C40 NbSi2 (P6422): theory against experiment

Band gap: calculated: PBEsol+SOC 0.00 eV; LDA 0.00 eV; r2SCAN+rVV10 0.00 eV; r²SCAN 0.00 eV; revPBE 0.00 eV; PW91 0.00 eV; WC 0.00 eV; AM05 0.00 eV; HSE06 0.00 eV; MS-PBEl 0.00 eV; HISS+SOC 0.00 eV; revTPSS 0.00 eV; PBE 0.00 eV; PBEsol 0.00 eV | measured: 0 eV (a metal, no gap)
Poisson's ratio: calculated: r²SCAN 0.176; PET-OMat-S (machine-learned potential) 0.21; PET-OMAD-S (machine-learned potential) 0.204; PBEsol 0.185 | measured: 0.18 (single crystal, isotropic average of resonant ultrasound elastic constants)
Thermal expansion at 300 K: calculated: PET-OMAD-S (machine-learned potential) 8.224 10⁻⁶/K; PBEsol 6.902 10⁻⁶/K | measured: 8.4 10⁻⁶/K (298 K); 11.7 10⁻⁶/K (hexagonal); 8.5 10⁻⁶/K (hexagonal)
Plasma energy: calculated: r²SCAN 3.44 eV | measured: 2.3 eV (optical)
C13: calculated: r²SCAN 81.81 GPa; PET-OMat-S (machine-learned potential) 93.17 GPa; PBEsol 82.79 GPa; PET-OMAD-S (machine-learned potential) 90.86 GPa; PBE 77.91 GPa | measured: 88.3 GPa (single crystal, resonant ultrasound spectroscopy)
Bulk modulus: calculated: PBEsol 187.7 GPa; PET-OMat-S (machine-learned potential) 171 GPa; r²SCAN 184 GPa; PBE 175 GPa; PET-OMAD-S (machine-learned potential) 160.9 GPa | measured: 191.5 GPa (single crystal, resonant ultrasound spectroscopy)